Simulation summary

RbNa2BN2 (space group I4/mmm) was studied in WC, where its volume per atom equals 15.7 A^3/atom.

Within HSE06 hybrid DFT, tetragonal SnNi$_3$ (space group I4/mmm) is found to have a volume per atom of 12.5 A^3/atom. As measured, SnNi3 (Fm-3m) has a volume of 13.37 Å³/atom (diffraction).

CsRbPbZn2S4 (space group Cm) was studied in PET-OMAD-S (machine-learned potential), where its volume per atom equals 26.2 A^3/atom.

ZrTiCo2Cu2In2 (space group P-4m2) was studied in r2SCAN meta-GGA, where its volume per atom equals 15.0 A^3/atom.

monoclinic Ca$_2$N$_2$Se (space group C2/c) was studied in PBEsol+D3(BJ), where its volume per atom equals 17.0 A^3/atom.

trigonal Ag$_2$YMgSi$_2$ (space group P$\bar{3}$m1) was studied in r2SCAN meta-GGA, where its volume per atom equals 18.7 A^3/atom.

Within DFT (PBEsol), tetragonal Au$_4$Mg$_3$Ca (space group P4/mmm) is found to have a volume per atom of 18.8 A^3/atom.

Within HSE06 hybrid DFT, rhombohedral SnInAg$_2$Sb$_2$ (space group R3m) is found to have a volume per atom of 25.8 A^3/atom.

HfSn2S3Se3 (space group P3m1) was studied in rVV10, where its volume per atom equals 25.0 A^3/atom.

Within DFT-LDA, AlB2P3 (space group P3m1) (at 8 GPa) is found to have a volume per atom of 13.3 A^3/atom.

Within DFT (PBEsol), half-Heusler PtMgSb (space group F$\bar{4}$3m) is found to have a volume per atom of 20.6 A^3/atom.

Within HSE06 hybrid DFT, Sc3AlO (space group Cmmm) is found to have a volume per atom of 17.0 A^3/atom.

Within HISS, orthorhombic PdLaMgSi$_2$ (space group F222) is found to have a volume per atom of 19.2 A^3/atom.

Pd3In (space group Pm-3m) (-1.6% uniaxial strain along [110]) was studied in HSEsol, where its volume per atom equals 15.5 A^3/atom.

Within r2SCAN meta-GGA, TiNbMoGa (space group Cmm2) is found to have a volume per atom of 16.1 A^3/atom.

monoclinic ordered VTa$_{0.5}$Nb$_{0.5}$C$_2$ (space group P2/m) was studied in HSE06 hybrid DFT, where its volume per atom equals 9.9 A^3/atom.